Calculated properties

According to BEEF-vdW, a (100) film of SrS3 (about 13 Å thick) has a calculated Eg^dir of 1.474 eV. According to HSE06 hybrid DFT, the (112̄0) surface plane of ordered In₀.₅Ga₁.₅NAs [R3m, #160] (slab thickness = 3.6 Å) has a calculated Eg^dir of 2.452 eV. According to PBEsol+D3(BJ), ordered GaP₀.₄Sb₀.₆ [Imm2, #44] (remark: doubtful: the gap is so narrow that the bands may be crossed or inverted) has a calculated Eg^dir of 0.096 eV. Experiment gives GaP0.4Sb0.6 (alloy, zinc blende, F-43m) a band gap of 1.04 eV (film, 300 K, spectroscopic ellipsometry). According to HSE06 hybrid DFT, the (0 0 1) surface plane of CsBF₄ [Pnma, #62] (slab thickness = 11.5 Å) has a calculated Eg^dir of 9.310 eV. At the HISS level, ordered CuIn₀.₅Al₀.₅Te₂ [I4̄2m, #121] shows a calculated Eg^dir of 1.504 eV. At the HSE06 hybrid DFT level, the (1 1 0) surface plane of In₂AlAs₃ [Cmc2₁, #36] (slab thickness = 12.4 Å) shows a calculated Eg^dir of 1.752 eV. At the HISS level, the (1 1 0) surface plane of Li₂CaBr₄ [C2/m, #12] (slab thickness = 16.2 Å) shows a calculated Eg^dir of 6.157 eV. According to HSEsol, the (112̄0) surface plane of RbK₄CuSb₂ [R3̄m, #166] (slab thickness = 11.8 Å) has a calculated Eg^dir of 0.825 eV. According to HSE06 hybrid DFT, ordered Hg₀.₄Zn₀.₆S₀.₄Te₀.₆ [Imm2, #44] has a calculated Eg^dir of 0.702 eV. At the r2SCAN meta-GGA level, the (0 0 1) surface plane of KHg₂AlS₄ [I222, #23] (slab thickness = 12.7 Å) shows a calculated Eg^dir of 2.182 eV. According to HSE06 hybrid DFT, the (100) surface of Pb4CdS3Se2 [I4mm] (4.2 Å film) has a calculated Eg^dir of 2.505 eV. At the DFT-LDA level, the (0 1 0) surface plane of AgInTe₂ [Pna2₁, #33] (slab thickness = 9.1 Å) shows a calculated Eg^dir of 1.058 eV. In experiments on bulk AgInTe2 (I-42d), the smallest direct gap is 1.12 eV (300 K, absorption). At the HSE06 hybrid DFT level, the (112̄0) surface plane of ordered Na₀.₅Li₀.₅BeAs [P3̄m1, #164] (slab thickness = 7.6 Å) shows a calculated Eg^dir of 2.050 eV. At the HISS level, the (010) surface of Ca2HfPbO6 [P21/c] (11.6 Å film) shows a calculated Eg^dir of 4.116 eV. At the rev-vdW-DF2 level, a sheet of ZrSnTe4 [Cmc21] (1 layer) shows a calculated Eg^dir of 0.721 eV. At the HSE06 hybrid DFT level, Rb₂PdP₂ [Cmcm, #63] shows a calculated Eg^dir of 2.094 eV. According to HISS, ordered HfSe₀.₅Te₁.₅ [Pm, #6] (remark: doubtful) has a calculated Eg^dir of 0.505 eV. At the HSE06 hybrid DFT level, the (1 0 0) surface plane of CsK₂CdF₅ [Immm, #71] (slab thickness = 8.7 Å) shows a calculated Eg^dir of 5.976 eV. According to MVS, ordered Hf₀.₇₅Ti₀.₂₅SSe [Cm, #8] has a calculated Eg^dir of 0.577 eV. At the HISS level, the (1 1 0) surface plane of KSrRhH₆ [F4̄3m, #216] (slab thickness = 8.1 Å) shows a calculated Eg^dir of 4.790 eV. At the HISS level, the (11-20) surface of Cd3Zn2Se2Te3 [R3m] (8.7 Å film) shows a calculated Eg^dir of 2.553 eV. According to r2SCAN meta-GGA, Ca₂NCl [P6₃/mmc, #194] has a calculated Eg^dir of 2.833 eV. According to DFT (PBEsol), the (1 0 0) surface plane of CuSbTe [Pnma, #62] (slab thickness = 12.8 Å) (remark: doubtful: the gap is so narrow that the bands may be crossed or inverted) has a calculated Eg^dir of 0.172 eV. At the HSE03 level, the (1 0 0) surface plane of ordered Sn₀.₂Ge₀.₄Si₀.₄ [C2/m, #12] (H-passivated thin film, t = 10.1 Å) shows a calculated Eg^dir of 1.202 eV.